Simulation summary

Compound  Symmetry  Case  Theory  Remark  Result  experimental value
BiFe2SbO6  Cm  +2% biaxial strain in the (100) plane  PBE  -  maximum site-projected spin moment 3.936 μB; E(ε) − E(0) 3.666 meV/atom; average in-plane stress (tensile positive) 2.293 GPa  -
InFe3O6  C2/m  -  PBE+U  -  maximum site-projected spin moment 4.280 μB  -
MgCo4O8  R3m  -  PBEsol  -  maximum site-projected spin moment 2.683 μB  -
MnCl2  P42/nmc  on the lattice of ZnCl2  PBE0  -  maximum site-projected spin moment 4.526 μB  -
calcite-type NiCO3  -  spins ferromagnetic  PBEsol  -  maximum site-projected spin moment 1.600 μB  NiCO3 (R-3c): ordered moment = 1.9 μB (for Ni, at 4.5 K, by neutron diffraction, on a powder)
VSeTe  -  two-dimensional crystal  PW91  -  maximum site-projected spin moment 0.931 μB  -
rhombohedral FeF3  R-3c  +3.38% shear strain between [11-20] and [1-100]  PBE  -  maximum site-projected spin moment 4.027 μB  unstrained FeF3 (rhombohedral, R-3c): ordered moment = 4.45 μB (for Fe, neutron diffraction)
Ba2Eu2As2O  Cmce  -  PBE+U  -  maximum site-projected spin moment 6.750 μB  -
NiO  R-3m  -2.4% biaxial strain in the (11-20) plane  WC  -  maximum site-projected spin moment 1.280 μB  unstrained NiO (rhombohedral, R-3m): ordered moment = 2 μB (for Ni, neutron diffraction)
GdScO3  P3m1  -  r2SCAN  -  maximum site-projected spin moment 6.745 μB  -
NaBa3VO6  R-3c  -  r2SCAN  -  maximum site-projected spin moment 0.000 μB  -
Y2Co2Al2O9  Pbam  -  r2SCAN  -  maximum site-projected spin moment 2.860 μB  -
ScCuCr2S4  P4/mmm  at 5 GPa  PBE  -  maximum site-projected spin moment 0.774 μB  -
BaSrFeBiO6  F-43m  +1.2% biaxial strain in the (001) plane  LDA  not the ground state  maximum site-projected spin moment 2.480 μB  -
YFe4Sn4Ge2  I-42m  -  PBE  -  maximum site-projected spin moment 0.750 μB  -
Tl2NiSi2O6  Fdd2  -  r2SCAN  -  maximum site-projected spin moment 1.690 μB  -